Simulation summary

According to GGA-PBE, the (101) facet of Zr-Al compound Zr2Al (space group I4/mcm) (film thickness 16.9 Å) has an E_vac − EF of 3.64 eV.
At the WC level, HfNb5N6 (space group P-6m2) shows a mean density of states in a window of roughly ±0.4 eV centred on EF of 0.242 states/eV per atom.
According to GGA-PBE, orthorhombic tridymite (SiO2) (space group C2221) (remark: doubtful: it includes the strain energy of another functional's geometry) has a heat of formation of -2.71 eV/atom. Experiment gives SiO2 (alpha, P3121) a formation enthalpy of -910.94 kJ/mol (298 K).
At the r²SCAN level, the (010) facet of brookite (TiO2) (film thickness 4.6 Å) shows a surface energy σ of 0.90 J/m². Experiment gives TiO2 (brookite, Pbca) a mean surface energy of 1 J/m² (calorimetry).
At the PBE0@PBE level, the (11-20) facet of Zn2PI (space group P3m1) (film thickness 6.0 Å) shows an ionization potential of 6.48 eV.
According to r²SCAN, the (0001) surface of beta-Sn3N4 (space group P63/m) (8.7 Å film) has an ionization potential of 5.87 eV. Experimentally, Sn3N4 (Fd-3m) has an ionisation energy of 5.9 eV (film).
At the GGA-PBEsol level, Heusler LiAg2Sn shows a volume per atom of 17.5 Å³ per atom. Experiment gives it a volume of 17.90 Å³/atom (293 K, diffraction).
At the GFN1-xTB (tight binding) level, Al2Ga4P3As3 (space group P1) shows an arithmetic mean of the Voigt and Reuss shear moduli of 31.72 GPa, a modulus of elasticity (Hill average) of 80.84 GPa, a highest phonon frequency at q = 0 for the cell used in the calculation of 386.3 1/cm, a Poisson's ratio νH in the Hill approximation of 0.274, a Vickers hardness HV from an empirical formula of 4.790 GPa and a longitudinal wave speed cL in a polycrystal of 5.055 km s⁻¹.
According to r²SCAN, K2MoO4 (space group C2/m) has a volume per atom of 18.1 Å³ per atom. When it is measured, the volume is 18.21 Å³/atom (diffraction).
According to GGA-PBE, S_Bi in YLuAsBi (space group R3m) (doped with 14.3% sulfur) has a mean density of states in a window of roughly ±0.4 eV centred on EF of 0.198 states/eV per atom.
According to RPBE, the (100) facet of Pt-Ni compound PtNi4 (space group C2/m) (film thickness 10.8 Å) has a net magnetic moment μ of 0.63 μB/atom.
At the HSE06@PBE level, the tin platinum sulfide SnPtS4 (space group P2/m) shows a calculated bandgap energy of 1.30 eV.
At the revPBE level, spinel ZnIn2S4 shows a reciprocal of the direction-averaged inverse hole effective mass of 1.028 m_0.
According to MACE-MPA-0+D3(BJ) (machine-learned potential), the gallium lutetium indium oxide GaLuIn2O6 (space group R3) has a K0 of 170 GPa.
At the GGA-PBEsol level, ScZnInO4 (space group R3m) shows a heat of formation of -2.26 eV/atom.
At the revTPSS level, the barium lead niobium oxide BaPbNb2O6 (space group P4/mmm) shows a mean density of states in a window of roughly ±0.4 eV centred on EF of 0.279 states/eV per atom.
According to revPBE, the (001) facet of Cd2P3I (space group C2/c) (film thickness 7.4 Å) (remark: doubtful: a missing or small moment may come from starting with too little spin, or none) has a calculated bandgap energy of 0.18 eV. Experiment gives bulk Cd2P3I (C2/c) a band gap of 1.74 eV (powder).
According to WC, a neutral Zn vacancy in CdZnSe2 (space group P-4m2) (under +3% of biaxial strain in the (001) plane, 32-atom cell, from the pure elements) (remark: doubtful: it includes the strain energy of another functional's geometry) has a ΔEf of 3.06 eV.
At the GGA-PBEsol level, the (11-20) facet of calcium silver gallium antimonide CaAgGaSb2 (space group P3m1) (film thickness 4.5 Å) shows an ionization potential of 4.63 eV.
According to GGA-PBE, ordered Co2Hf0.5Zr0.5Si2 (space group Cmmm) has a mean density of states in a window of roughly ±0.4 eV centred on EF of 0.583 states/eV per atom, an arithmetic mean of the Voigt and Reuss shear moduli of 108.6 GPa and a modulus of elasticity (Hill average) of 273.2 GPa.
According to PET-OMat-S (machine-learned potential), HfSSe (space group P21/m) (remark: doubtful: it includes the strain energy of another functional's geometry) has a heat of formation of -1.46 eV/atom.
At the LDA level, neutral B_i in Ti2HfCN2 (space group P3m1) (supercell of 24 atoms) shows a mean density of states in a window of roughly ±0.4 eV centred on EF of 0.301 states/eV per atom.
According to GGA-PBE, P_S (site 1 of 3) in a sheet of ordered GeS1.5Se0.5 (doped with 8.33% phosphorus) (remark: doubtful) has an E_vac − EF of 5.87 eV.
According to rev-vdW-DF2, a neutral Mo vacancy (site 1 of 3) in WMo3Se2Te6 (space group P3m1) (36-atom cell) (remark: doubtful) has a cell spin magnetic moment of 0.110 μ_B and a maximum atom-resolved spin moment of 0.010 μ_B.
According to GGA-PBEsol, HfZrTi6O16 (space group Pmmm) (remark: doubtful: the cell and its end members may not have kept one structure) has a ΔE_mix vs. Immm HfTi3O8 and Immm ZrTi3O8 of 0.014 meV/atom.
At the HSE06+D3(BJ) level, neutral N_Al in a sheet of aluminum nitride AlN (supercell of 32 atoms) (remark: doubtful: the k-mesh, or the interpolation on it, may be too coarse) shows a calculated largest gap near EF of 1.853 eV, a calculated gap between the highest occupied and lowest unoccupied levels of 0.464 eV, a cell spin magnetic moment of 2 μ_B and a maximum atom-resolved spin moment of 0.478 μ_B.
At the r²SCAN level, the (11-20) facet of ordered Cd0.8Hg0.2S (space group R3m) (film thickness 8.3 Å) shows an E_vac − E_CBM of 4.34 eV.
According to LDA, ilmenite NaSbO3 has a calculated bandgap energy of 2.52 eV. Measurements on it find a band gap of 3.6 eV (ilmenite).
According to optB88-vdW, the (11-20) facet of ordered SnS0.5Se0.5 (space group R-3m) (film thickness 8.3 Å) (remark: doubtful: it includes the strain energy of another functional's geometry) has a surface energy σ of 0.36 J/m².
According to r²SCAN, the vanadium titanium silicide VTiSi2 (space group Pmmm) has a mean density of states in a window of roughly ±0.4 eV centred on EF of 0.631 states/eV per atom.
At the r²SCAN level, Nb_Ir in ruthenium iridium oxide RuIrO4 (space group Cmmm) (1/4 substitution) shows a substitution energy of -5.83 eV.
According to HSEsol, the sodium beryllium arsenide NaBeAs (space group P63/mmc) has a calculated lowest direct bandgap of 2.128 eV.